{"compound": "rhombohedral Cs2PbSe2O8", "space_group": "R-3m, no. 166", "method": "r2SCAN-L", "volume [Å³ per atom]": 18}
{"compound": "orthorhombic ordered MgTe0.2Se0.8", "space_group": "Immm, no. 71", "method": "GGA-PBEsol", "volume [Å³ per atom]": 21}
{"compound": "monoclinic ordered Sn0.5Si0.5C", "space_group": "Cm, no. 8", "method": "r²SCAN", "volume [Å³ per atom]": 13}
{"compound": "cubic RhAsS", "space_group": "P213, no. 198", "method": "PET-OMAD-S (machine-learned potential)", "volume [Å³ per atom]": 16}
{"compound": "monoclinic W7Ag", "space_group": "C2/m, no. 12", "method": "r2SCAN+SOC", "volume [Å³ per atom]": 16}
{"compound": "tetragonal Rb2ZnGeTe4", "space_group": "I-42m, no. 121", "method": "PBE0", "volume [Å³ per atom]": 35}
{"compound": "IrSb3", "space_group": "Im-3", "method": "GGA-PBEsol", "volume [Å³ per atom]": 25, "experiment": "volume = 24.73 Å³/atom (diffraction)"}
{"compound": "rhombohedral La3Au3Bi2SbH3", "space_group": "R3, no. 146", "method": "PBEsol+D3", "volume [Å³ per atom]": 21}
{"compound": "hexagonal HfTa2Zr3N6", "space_group": "P-6m2, no. 187", "method": "HSE", "volume [Å³ per atom]": 11}
{"compound": "K2NaAs", "space_group": "F-43m", "method": "PET-OMat-S (machine-learned potential)", "volume [Å³ per atom]": 30}
{"compound": "trigonal HfTi2Se6", "space_group": "P-31m, no. 162", "method": "rVV10", "volume [Å³ per atom]": 24}
{"compound": "tetragonal SrAgBi", "space_group": "I41md, no. 109", "system": "external pressure of 1 GPa", "method": "HSE", "volume [Å³ per atom]": 31, "experiment": "SrAgBi (P63/mmc) at ambient pressure: volume = 29.10 Å³/atom (diffraction)"}
{"compound": "tetragonal La3Zn2Ga", "space_group": "P4/mmm, no. 123", "system": "+1.5% (100) biaxial strain", "method": "BLYP", "volume [Å³ per atom]": 29}
{"compound": "monoclinic LaY3Sb2Se2", "space_group": "Pm, no. 6", "system": "-0.5% (100) biaxial strain", "method": "GGA-PBEsol", "volume [Å³ per atom]": 27}
{"compound": "rhombohedral SrCaNH", "space_group": "R3m, no. 160", "method": "r²SCAN", "volume [Å³ per atom]": 18}
{"compound": "Ba4N2HI", "space_group": "R-3m", "method": "AM05", "volume [Å³ per atom]": 28}
{"compound": "hexagonal CrRh2", "space_group": "P63/mmc, no. 194", "method": "r²SCAN", "volume [Å³ per atom]": 13}
{"compound": "monoclinic Na2Pd3", "space_group": "C2/m, no. 12", "method": "PET-OMat-S (machine-learned potential)", "volume [Å³ per atom]": 21}
{"compound": "tetragonal Co4Ni4AsP3", "space_group": "I4mm, no. 107", "method": "WC", "volume [Å³ per atom]": 11}
{"compound": "tetragonal TiPtNiZn", "space_group": "I-4m2, no. 119", "system": "uniaxial strain ∥ [100]: -0.75%", "method": "SevenNet-0 (machine-learned potential)", "volume [Å³ per atom]": 14}
{"compound": "trigonal ordered AlAs0.25Sb0.75", "space_group": "P3m1, no. 156", "system": "uniaxial strain ∥ [0001]: +1.5%", "method": "GGA-PBEsol", "volume [Å³ per atom]": 28}
{"compound": "NbMo", "space_group": "Imma", "method": "r²SCAN", "volume [Å³ per atom]": 17}
{"compound": "Ga3AlSb3As", "space_group": "Pm", "method": "PET-OMat-S (machine-learned potential)", "volume [Å³ per atom]": 29}
{"compound": "trigonal Cd2Be2SSe3", "space_group": "P3m1, no. 156", "method": "GGA-PBEsol", "volume [Å³ per atom]": 21}